ScHfCu2 (P4/mmm) (-0.5% [100] uniaxial strain) was studied in MACE-MPA-0 (machine-learned potential), where its lowest optical phonon at the zone centre (negative if imaginary) equals 94.58 cm⁻¹.
A 2D form of ordered W0.5Mo0.5S2 (uniaxial ΔL/L_0 = -2% along the in-plane direction orthogonal to a shortest lattice vector) was studied in MS2, where its electron affinity equals 4.2 eV.
rutile tin dioxide (P42/mnm) was studied in DFT-PBE (remark: without LO-TO splitting), where its highest zone-center phonon equals 706 cm-1. In the lab, SnO2 (P42/mnm) shows a highest zone-centre phonon of 776 cm⁻¹ (rutile, B2g Raman).
zircon-type scandium phosphate was studied in PET-MAD-S 1.6 (machine-learned potential), where its volume equals 11 Å³/atom. In experiments on it, the volume is 10.50 Å³/atom (diffraction).
Na3Cu2F5 (I4/mmm) was studied in SevenNet-l3i5 (machine-learned potential) (remark: doubtful: it relaxed to a cell whose proportions differ from the given one's by over 8%), where its volume equals 12 Å³/atom.
Within PBE+D3(BJ), ReWS4 (P-6m2) (on the lattice of TaWS4) is found to have a magnetic moment of 0.1 μB/atom.
A 2D form of sodium hexachloroniobate (NaNbCl6) (ε_biax = -1.5% in plane) was studied in DFT-PBEsol (remark: without LO-TO splitting), where its highest zone-center phonon equals 408 cm-1.
Sn3P4 (P63/m) was studied in DFT (LDA), where its elastic constant C44 equals 12.43 GPa, its Poisson's ratio (Hill average) equals 0.358, its longitudinal speed of sound in a polycrystal equals 3.924 km/s, its transverse speed of sound in a polycrystal equals 1.843 km/s and its elastic Debye temperature equals 203.8 K.
ordered MgPbTe0.5Se1.5 (R3m) was studied in PET-OMat-S (machine-learned potential), where its formation energy equals -0.7 eV/atom.
Ir2PtCoSi4 (Pm) was studied in MACE-MPA-0 (machine-learned potential), where its formation energy equals -0.7 eV/atom.
Within DFT-PBE, Nb2Mo (P-3m1) (remark: doubtful) is found to have a mean Fermi velocity of 5.579 10⁵ m/s.
Ru3Pt (Pm-3m) was studied in DFT-PBE, where its elastic constant C44 equals 224.1 GPa, its Poisson's ratio (Hill average) equals 0.247, its longitudinal speed of sound in a polycrystal equals 6.134 km/s, its transverse speed of sound in a polycrystal equals 3.555 km/s and its elastic Debye temperature equals 484.2 K.
TiTaCN (R3m) was studied in DFT-PBE, where its formation energy equals -1.1 eV/atom.
ZrPtP2Cl2 (Pm) was studied in PBE+D3(BJ), where its volume equals 21 Å³/atom.
Within DFT (LDA), Zn2PBr (P3m1) (remark: without LO-TO splitting) is found to have a highest zone-center phonon of 378 cm-1.
Within r2SCAN+rVV10, 2H-tungsten ditelluride is found to have an elastic constant C33 of 43.52 GPa, an elastic constant C44 of 19.34 GPa and a Poisson's ratio (Hill average) of 0.181.
Within MACE-MPA-0 (machine-learned potential), CoNi3GeSi3 (Pm) (P = 3 GPa) is found to have a volume of 12 Å³/atom.
Within PBEsol+U, aluminum niobate (AlNbO4) (P21) (remark: doubtful) is found to have an electron effective mass of 2.43 m_e.
Within DFT-r2SCAN, Ni3Cd2Ga (P4/mmm) is found to have a computed band gap of 0.0 eV.
MgGe2TiO5 (P3m1) (lattice fixed to that of MgGe2HfO5) was studied in rSCAN (remark: doubtful: the gap is so narrow that the bands may be crossed or inverted), where its computed band gap equals 0.1 eV.
Within revPBE, CuAu-type NaBi (P = 1 GPa) is found to have a lowest optical phonon at the zone centre (negative if imaginary) of 102.0 cm⁻¹.
LuAg2MnO4 (C2/m) was studied in SevenNet-0 (machine-learned potential) (remark: without LO-TO splitting), where its highest zone-center phonon equals 565 cm-1.
boron phosphide (BP) (P-6m2) was studied in PET-OMat-S (machine-learned potential), where its volume equals 10 Å³/atom. In the lab, BP (F-43m) shows a volume of 11.68 Å³/atom (diffraction).
Within PET-MAD-S 1.6 (machine-learned potential), diamond (carbon) ((001) biaxial strain, ε_∥ = +3.6%, ε_⊥ = 0) is found to have an energy relative to the unstrained cell of 47.64 meV/atom and a mean in-plane stress, positive in tension of 35.65 GPa.